First-principles data

ordered In0.25Ga0.75Sb (P-43m, cubic)
functional: RPBE
average volume per atom: 33 Å^3/atom

ordered Sr0.5Ba0.5Hf0.5Ti0.5O3 (P4/mmm, tetragonal), same cell size and shape as SrBaHfZrO6
functional: r²SCAN
remark: doubtful
orientationally averaged effective hole mass (harmonic average): 1.507 m_0

Ti4C3N (R-3m), -2.4% biaxial strain in the (0001) plane
functional: CHGNet 0.3.0 (machine-learned potential)
average volume per atom: 10 Å^3/atom

ordered LiTa0.5Nb0.5O3 (R-3, rhombohedral)
functional: PBEsol
remark: without LO-TO splitting
maximum zone-center phonon frequency (no LO-TO splitting): 890 cm⁻¹

Hf2Ti3O10 (R-3m), at 10 GPa
functional: PBE+U
calculated lowest direct bandgap: 2.339 eV

TiSnS4 (P3m1, trigonal)
functional: PBE
calculated lowest direct bandgap: 0.591 eV

InGaTe2 (I222), +1% biaxial strain in the (100) plane
functional: WC
strain energy per atom: 1.047 meV atom⁻¹
average in-plane stress (tensile positive): 0.527 GPa

MgO (F-43m, cubic)
functional: PBE
average volume per atom: 13 Å^3/atom
measured: MgO (Fm-3m): volume = 9.35 Å³/atom (300 K, diffraction)